According to optB88-vdW, PtMoS₄ [P3̄m1, trigonal] has a mean atomic volume of 19.1 Å³/atom.
According to rev-vdW-DF2, CuGe₂Zn₃O₆ [P4mm, tetragonal] (P = 3 GPa) has a lattice parameter a of 3.835 Å, a c of 10.77 Å, a ρ of 5.252 g/cc, an avg. NN distance r_NN of 2.020 Å, a distance from oxygen to the closest atom in its first coordination shell of 1.950 Å and a maximum distance from O to its first-shell neighbors of 2.145 Å.
According to PBE, skutterudite EuOs₄Sb₁₂ (+1% axial strain in the [111] direction) (remark: doubtful) has an electronic density of states near the Fermi level (within about 0.4 eV) of 0.567 states/eV per atom and a spin polarization near the Fermi level of 27.69 %.
According to PBE+D3(BJ), Ti₂ReMoS₈ [P3m1, trigonal] (remark: doubtful) has an electronic density of states near the Fermi level (within about 0.4 eV) of 0.341 states/eV per atom and a spin polarization near the Fermi level of 9.19 %.
At the PBEsol level, BaVO₂S [Pmm2, orthorhombic] (+0.75% axial strain in the [010] direction) shows an electronic density of states near the Fermi level (within about 0.2 eV) of 0.421 states/eV per atom, a spin polarization near the Fermi level of 76.27 % and a maximum spin magnetic moment on a single atom of 0.718 Bohr magnetons.
At the PBE level, NiAs-type MoN [P6₃/mmc, hexagonal] shows an electronic density of states near the Fermi level (within about 0.2 eV) of 0.456 states/eV per atom and a mean Fermi velocity ⟨v_F⟩ of 7.070 10⁵ m/s.
When VSe (P63/mmc) is measured, the volume is 16.59 Å³/atom (diffraction). According to PBEsol, VSe [P6₃/mmc, hexagonal] has a mean atomic volume of 16.8 Å³/atom.
At the GFN1-xTB (tight binding) level, AlB5N6 [P-62m] (at 1 GPa) shows a conduction-band effective mass of 1.16 mₑ.
According to PBE, In₂GaAs₃ [Cm, monoclinic] (remark: doubtful: it includes the strain energy of another functional's geometry) has a formation energy per atom of -0.25 eV/atom.
At the PBE level, InCrO3 [R3c] (-2% biaxial strain in the (10-10) plane) shows a c of 13.58 Å, a ρ of 6.485 g/cc, an avg. NN distance r_NN of 2.001 Å, a distance from oxygen to the closest atom in its first coordination shell of 1.963 Å, a maximum distance from O to its first-shell neighbors of 2.309 Å and an ε_zz (z normal to the (101̄0) plane) of 1.741 %.
According to r2SCAN, Ge₃SiC₂ [P3m1, trigonal] (P = 8 GPa) has a mean atomic volume of 15.5 Å³/atom.
At the PBEsol level, Ga₃Al₃N₄As₂ [Pmm2, orthorhombic] shows a formation energy per atom of -0.55 eV/atom.